Computed values

crystal; space group; system; functional; remark; highest Γ-point phonon frequency [1/cm]; experimental value
Ge3C; R-3m, No. 166; -; GFN1-xTB (tight binding); without LO-TO splitting; 547; -
calcium dioxide; Cmcm, No. 63; -; LDA+SOC; without LO-TO splitting; 920; -
SrMg2P2 (strontium magnesium phosphide); P-3m1, No. 164; -; PBEsol; without LO-TO splitting; 312; -
AgIn2PS2; I-4m2, No. 119; -; MACE-MPA-0 (machine-learned potential); without LO-TO splitting; 309; -
HgPb2Br4; C2/m; -; PET-OMAD-S (machine-learned potential); without LO-TO splitting; 122; -
open-framework Si (Si24); Cmcm; -1% biaxial strain in the (010) plane; r2SCAN; without LO-TO splitting; 545; unstrained Si (diamond cubic, Fd-3m): highest zone-centre phonon 520 cm⁻¹ (single crystal, micro-Raman)
Sr2InO3Cl; P4/nmm, No. 129; -; r2SCAN; without LO-TO splitting; 627; -
La-Zn-Ga compound La3Zn2Ga; Cmmm, No. 65; -; HSE06; without LO-TO splitting; 142; -